Simulation summary

Fe₃YPb₂O₈ (space group P4/mmm); GAM (remark: doubtful: it includes the strain energy of another functional's geometry); heat of formation -1.33 eV/atom
LiRu₂Mn (space group R-3m); PET-OMat-S (machine-learned potential); cell volume per atom 12.2 Å^3/atom
W3CrB4 (space group Imm2), -0.75% uniaxial strain along [100]; DFT-r2SCAN; distance from tungsten to the furthest atom in its first coordination sphere 2.535 Å; average transverse strain 0.203 %
HgFe₄Ta (space group F-43m); HISS; net spin moment 1.64 Bohr magnetons per atom
ZnSiCl₆ (space group R-3); evGW0@r2SCAN; calculated Eg 4.90 eV
SnGeTe₃ (space group P-31m), (0001) in-plane biaxial strain of -1%; rev-vdW-DF2; cell volume per atom 31.3 Å^3/atom
Ba2Pt6Si (space group C2/m); DFT-PBEsol; cell volume per atom 19.2 Å^3/atom
CoReSe4 (space group Cmmm); DFT (LDA); cell volume per atom 19.2 Å^3/atom
SnAl₂BaO₆ (space group P4/mmm); MACE-MPA-0 (machine-learned potential); cell volume per atom 11.3 Å^3/atom
CdLaCsCl₆ (space group P312); AM05 (remark: doubtful: it includes the strain energy of another functional's geometry); heat of formation -1.94 eV/atom
Cd₂Mg₂CsAs₃ (space group Pmmm); DFT-r2SCAN; compression modulus 30 GPa
Sr5Te4Se (space group C2/m); MACE-MPA-0 (machine-learned potential); lowest zone-centre optic mode frequency (negative when imaginary) 55.05 cm⁻¹
Ca₃AsBrCl₂ (space group P4/mmm); WC; cell volume per atom 27.1 Å^3/atom
Al3RhCo4Ir4 (space group P2/m); PET-OMat-S (machine-learned potential); cell volume per atom 13.0 Å^3/atom
Ba3AsClBr2 (space group P4/mmm); PET-OMat-S (machine-learned potential); compression modulus 25 GPa
UNaO₃ (space group Pm-3m); TM; heat of formation -2.84 eV/atom [experiment: UNaO3 (Pnma): formation enthalpy -1495 kJ/mol, or -3.099 eV per atom (give or take 0.021, at 298 K, by solution calorimetry)]